{"compound": "Ta2Ir7B", "space_group": "C2/m, no. 12", "method": "DFT (PBE)", "atomic volume [Å3/atom]": 14}
{"compound": "NaCuCdS2", "space_group": "P3m1, no. 156", "method": "r2SCAN meta-GGA", "atomic volume [Å3/atom]": 20}
{"compound": "Li5Ge2", "space_group": "R-3m, no. 166", "method": "DFT (PBE)", "atomic volume [Å3/atom]": 15}
{"compound": "δ-AuSn", "space_group": "P63/mmc", "method": "r2SCAN meta-GGA", "atomic volume [Å3/atom]": 23, "measured": "volume 22.35 Å³/atom (diffraction)"}